{"formula": "Ag2HgGeTeS3", "sg": "Cm", "case": "start: HSE06", "xc": "G0W0 from HSE06", "lowest direct HSE06+G0W0 bandgap [eV]": 1.12, "G0W0 offset of the lowest direct gap above the band gap (HSE06 starting point) [eV]": 0.06}
{"formula": "Sr2HfS4", "sg": "Pbam", "xc": "r2SCANh", "enthalpy of formation [eV/atom]": -2.22}
{"formula": "VTc", "sg": "Pm-3m", "xc": "DFT-r2SCAN", "volume [Å³/atom]": 13.6, "expt.": "volume = 13.84 Å³/atom (diffraction)"}
{"formula": "PdGeTe4(1 0 -1)", "sg": "P2/m", "xc": "r2SCAN+rVV10", "surface energy per unit area [J/m2]": 0.49}
{"formula": "V8Co", "sg": "C2/m", "xc": "DFT-r2SCAN", "remark": "the magnetic order is undecided", "net spin moment [Bohr magnetons per atom]": 0.13}
{"formula": "AuZr15O32(1 1 1)", "sg": "I-42m", "xc": "DFT-r2SCAN", "remark": "may be polar", "surface energy per unit area [J/m2]": 1.20}
{"formula": "Ag2BeSnS4", "sg": "I-42m", "xc": "DD-RSH-CAM with spin-orbit coupling", "calculated DD-RSH-CAM direct–fundamental gap difference E_g,dir − E_g [eV]": 0.00}
{"formula": "CaLaAlO4", "sg": "P212121", "xc": "DFT-r2SCAN", "calculated direct band gap [eV]": 4.29}
{"formula": "CaIr2B2", "sg": "Fddd", "case": "(111) surface, slab: large", "xc": "the study of adsorption in HSE06 (starting from r2SCAN's structures)", "ΔE_S* (HSE06) [eV]": -2.27}
{"formula": "MgMnTi2O6(2-1-13)", "sg": "R3", "xc": "r2SCAN+U", "H adsorption energy at an anion site [eV]": 0.17}
{"formula": "Cu3Co3Te2O12(02-21)", "sg": "R-3", "case": "on: cation", "xc": "r2SCAN+U", "remark": "with the H2O and NH3 split", "relative energy of adsorption ΔE_ad(H2O) − ΔE_ad(NH3) at a surface metal or metalloid ion [eV]": 0.51}
{"formula": "Fe2BeSi(1 0 2)", "sg": "I4/mmm", "xc": "DFT-r2SCAN", "electron work function [eV]": 4.55}
{"formula": "Cs3Sr2H7", "sg": "I4/mmm", "xc": "DFT-r2SCAN", "ε_s": 10.8}
{"formula": "Sc2SbS(1 1 1)", "sg": "Pnma", "xc": "DFT-r2SCAN", "surface energy per unit area [J/m2]": 0.93}
{"formula": "CuAu4(0001)", "sg": "R-3m", "xc": "DFT-r2SCAN", "electron work function [eV]": 5.25}
{"formula": "IrAsTe", "sg": "P213", "xc": "DFT-r2SCAN", "clamped-ion permittivity ε_∞ computed with the r2SCAN functional": 16.90}
{"formula": "LaNiRuGe2", "sg": "P4/nmm", "xc": "DFT-r2SCAN", "volume [Å³/atom]": 18.1}
{"formula": "Cs2Sb3Te6", "sg": "C2/m", "case": "(110) surface", "xc": "r2SCAN+rVV10", "surface energy per unit area [J/m2]": 0.25}
{"formula": "Ba2Cd3Bi4", "sg": "Cmce", "xc": "DFT-r2SCAN", "G [GPa]": 17, "Young modulus [GPa]": 44}
{"formula": "Zn2SnGeAs4", "sg": "I-4", "xc": "r2SCAN+rVV10", "compression modulus [GPa]": 68}
{"formula": "VNiB(1 1 2)", "sg": "Pnma", "case": "NM calculation", "xc": "DFT-r2SCAN", "surface energy per unit area [J/m2]": 3.21}
{"formula": "Rb6Si2O7", "sg": "P21/c", "xc": "DFT-r2SCAN", "enthalpy of formation [eV/atom]": -2.32}
{"formula": "pyrochlore neodymium iridate", "xc": "DFT-r2SCAN", "compression modulus [GPa]": 201}
{"formula": "Hf2Ta3Si4", "sg": "P41212", "xc": "DFT-r2SCAN", "G [GPa]": 120, "Young modulus [GPa]": 298}
{"formula": "Nb2O2F3", "sg": "C2/c", "xc": "DFT-r2SCAN", "remark": "the magnetic order is undecided", "net spin moment [Bohr magnetons per atom]": 0.00}
{"formula": "SrHgSiSe4(1 1 0)", "sg": "Ama2", "xc": "r2SCAN+rVV10", "surface energy per unit area [J/m2]": 0.40}
{"formula": "Cu4Au5", "sg": "I4/mmm", "xc": "DFT-r2SCAN", "crystal density [g/cm^3]": 15.26, "formation energy ΔE_cp relative to the most competing phases [meV/atom]": 21, "cohesive energy [eV/atom]": 3.66, "density of states at the Fermi energy [per eV per atom]": 0.28}
{"formula": "BaGa2As2", "sg": "P21/c", "xc": "DFT-r2SCAN", "surface energy weighted by Wulff facet area fractions [J/m2]": 0.47, "proportion of the equilibrium particle surface occupied by the dominant facet type [%]": 61, "flatness of the equilibrium crystal habit": 1.27, "elongation of the Wulff shape": 1.01, "equilibrium morphology sphericity": 0.83, "formation energy of a 5 nm nanoparticle [eV/atom]": -0.699}
{"formula": "Bi3TeS2", "sg": "P-3m1", "xc": "r2SCAN+D4", "net spin moment [Bohr magnetons per atom]": 0.00}
{"formula": "KAu2Cd4", "sg": "P42/mnm", "xc": "DFT-r2SCAN", "enthalpy of formation [eV/atom]": -0.27}
{"formula": "strontium orthogermanate", "sg": "Pna21", "case": "Si_i defect", "xc": "DFT-r2SCAN", "remark": "with the framework broken", "binding energy of a single interstitial Si atom [eV]": -1.54}
{"formula": "MoFeB(2 1 0)", "sg": "Pnma", "xc": "DFT-r2SCAN", "DFT-r2SCAN adsorption energy of atomic fluorine [eV]": -1.031}